{"formula": "zirconium(III) nitride (ZrN)", "sg": "No. 194", "xc": "revPBE", "remark": "doubtful", "mean Fermi speed [10⁵ m/s]": 4.552}
{"formula": "Bi2O2Se", "sg": "I4/mmm", "case": "neutral Bi interstitial, 25-atom cell, from the pure elements", "xc": "PET-OMat-S (machine-learned potential)", "ΔE_f [eV]": 5.28}
{"formula": "WMoSi4", "sg": "Cmmm", "xc": "GGA-PBEsol", "remark": "doubtful", "DOS within ~0.2 eV of E_F [states/eV per atom]": 0.088}
{"formula": "La2Pt3AuSi4", "sg": "No. 5", "case": "Al substitutional on Si (site 1 of 2), 1 in every 12 substituted", "xc": "r2SCAN+D3(BJ)", "remark": "doubtful: it includes the strain energy of another functional's geometry", "ΔE_sub [eV]": -0.32}
{"formula": "In5GaAs5P", "sg": "No. 6", "xc": "LDA", "crystal density [g/cm^3]": 5.569, "⟨d_NN⟩ [Å]": 2.525, "cell parameter a [Å]": 7.271, "unit-cell parameter b [Å]": 4.191, "lattice parameter c [Å]": 10.27, "angle between the a and c axes of the conventional cell [deg]": 90.08}
{"formula": "BaFe2PAs", "sg": "I4mm", "case": "(100) surface, 5.8 Å film", "xc": "GGA-PBEsol", "remark": "doubtful", "vacuum work function [eV]": 3.73}
{"formula": "wurtzite lithium iodide", "xc": "GGA-PBE", "calculated largest gap near E_F [eV]": 4.458, "calculated energy gap between occupied and unoccupied states [eV]": 4.458, "lab value": "LiI (P63mc): optical gap 6.12 eV (film, exciton spectrum)"}
{"formula": "NiZnGaBi", "sg": "No. 156", "xc": "RPBE", "DOS within ~0.2 eV of E_F [states/eV per atom]": 0.367, "mean Fermi speed [10⁵ m/s]": 8.252}
{"formula": "Al3PAs2", "sg": "No. 9", "case": "(010) slab, 6.0 Å thick", "xc": "GGA-PBE", "ionization energy [eV]": 5.44}
{"formula": "metallic silver (Ag)", "case": "(001) slab, 8.1 Å thick", "xc": "GGA-PBE", "vacuum work function [eV]": 4.16, "lab value": "work function 4.64 eV (fcc, single crystal, (001) face)"}
{"formula": "CoNiSi2", "sg": "No. 4", "case": "(001) slab, 13.3 Å thick", "xc": "GGA-PBEsol", "surface formation energy [J/m2]": 1.53}
{"formula": "Cs2Pb2IBr5", "sg": "I4/mmm", "xc": "r²SCAN", "m_e* [m_0]": 0.21}
{"formula": "cubic SrZrO3", "sg": "Pm-3m", "xc": "LDA", "mean electronic dielectric constant ε_∞": 4.627, "zero-frequency electronic refractive index (directional average)": 2.151, "optical birefringence (extraordinary minus ordinary)": 0.000}
{"formula": "SnGe2N4", "sg": "No. 11", "case": "(010) slab, 6.4 Å thick", "xc": "SCAN", "ionization energy [eV]": 6.24}
{"formula": "InGaO3", "sg": "No. 148", "case": "(0001) slab, 18.8 Å thick", "xc": "PET-OMAD-S (machine-learned potential)", "surface formation energy [J/m2]": 1.16}
{"formula": "ordered GaSe0.875S0.125", "sg": "No. 156", "xc": "PET-OMat-S+D3(BJ) (machine-learned potential)", "bulk modulus B_0 [GPa]": 31}